Task: estimate the PET-OMat-S (machine-learned potential) result for trigonal zirconium tantalum carbide ZrTa₅C₆ [P3̄m1, #164].
Answer: average volume per atom 11.5 Å3/atom

Q: What does DFT-r2SCAN give for monoclinic RbNaH₂O₂ [Pm, #6] (+2% (001) biaxial strain)?
A: The average volume per atom is 16.6 Å3/atom.

Task: estimate the DFT-PBEsol result for orthorhombic CsPbBr₃ (+2.4% (001) biaxial strain).
Answer: average volume per atom 37.6 Å3/atom
In the lab, unstrained CsPbBr3 (Pnma) shows a volume of 39.83 Å³/atom (diffraction).

Task: estimate the MACE-MPA-0 (machine-learned potential) result for tetragonal ordered AlP₀.₅As₀.₅ [P4̄m2, #115] (uniaxially strained by +1% along [110]).
Answer: average volume per atom 22.0 Å3/atom

Q: What does MACE-MPA-0+D3(BJ) (machine-learned potential) give for trigonal lanthanum yttrium sulfide LaYS₃ [P3m1, #156] (uniaxially strained by +1% along [112̄0])?
A: The average volume per atom is 24.5 Å3/atom.

Task: estimate the PET-MAD-S 1.6 (machine-learned potential) result for tetragonal intermetallic Au₂CuIn [P4/mmm, #123] (+1% (001) biaxial strain).
Answer: average volume per atom 17.0 Å3/atom

Q: What does DFT-PBEsol give for tetragonal strontium copper gallium phosphide SrCuGaP₂ [I4̄m2, #119]?
A: The average volume per atom is 18.6 Å3/atom.

Task: estimate the MACE-MPA-0+D3(BJ) (machine-learned potential) result for trigonal W₃MoS₇Se [P3m1, #156] (uniaxially strained by -1% along [11̄00]).
Answer: average volume per atom 18.1 Å3/atom

Q: What does MACE-MPA-0 (machine-learned potential) give for HfTa2NbO8 [Imm2] (-1% uniaxial strain along [010])?
A: The average volume per atom is 12.2 Å3/atom.

Task: estimate the DFT (LDA) result for alpha-Mg3Bi2 [P-3m1].
Answer: average volume per atom 27.1 Å3/atom

Q: What does SevenNet-l3i5 (machine-learned potential) give for rhombohedral aluminum hafnium zirconium carbide Al₄HfZrC₅ [R3m, #160]?
A: The average volume per atom is 12.1 Å3/atom.

Q: What does PET-OMat-S (machine-learned potential) give for WHf3O8 [P2/m]?
A: The average volume per atom is 12.6 Å3/atom.

Q: What does Stillinger-Weber (force field) give for tetragonal ordered ZnTe₀.₅Se₀.₅ [P4̄m2, #115] (-1% (100) biaxial strain)?
A: The average volume per atom is 25.3 Å3/atom.

Task: estimate the PET-OMAD-S (machine-learned potential) result for orthorhombic ordered Hf₀.₅Ti₀.₅Si₂ [Amm2, #38].
Answer: average volume per atom 14.9 Å3/atom

Task: estimate the MACE-MPA-0 (machine-learned potential) result for cubic intermetallic TaW [Pm3̄m, #221].
Answer: average volume per atom 17.1 Å3/atom

Task: estimate the PET-MAD-S 1.6 (machine-learned potential) result for trigonal ordered Sc₀.₅In₀.₅N [P3m1, #156].
Answer: average volume per atom 15.0 Å3/atom

Task: estimate the DFT-PBEsol result for monoclinic yttrium copper selenide YCuSe₂ [P2₁/c, #14] (-3% (100) biaxial strain).
Answer: average volume per atom 19.7 Å3/atom

Q: What does PET-MAD-S 1.6 (machine-learned potential) give for Ag [R-3m]?
A: The average volume per atom is 17.5 Å3/atom.
As measured, Ag (Fm-3m) has a volume of 17.05 Å³/atom (293 K, diffraction).

Task: estimate the DFT-PBEsol result for AuAg2Pb2 [Cmce].
Answer: average volume per atom 22.2 Å3/atom

Q: What does DFT-PBE give for wurtzite BeS [P63mc]?
A: The average volume per atom is 14.5 Å3/atom.

Q: What does DFT-PBEsol give for spinel V₃O₄ (-2.4% (001) biaxial strain)?
A: The average volume per atom is 10.4 Å3/atom.

Q: What does DFT-PBEsol give for rhombohedral zinc hafnium oxide ZnHfO₃ [R3c, #161]?
A: The average volume per atom is 11.4 Å3/atom.

Q: What does PET-OMat-S (machine-learned potential) give for tetragonal CsPbBr₂I [P4/mmm, #123] (+0.8% (100) biaxial strain)?
A: The average volume per atom is 46.9 Å3/atom.

Q: What does DFT-r2SCAN give for tetragonal ordered Sn₀.₂₅Ge₀.₇₅ [P4̄m2, #115] (+2% (100) biaxial strain)?
A: The average volume per atom is 26.6 Å3/atom.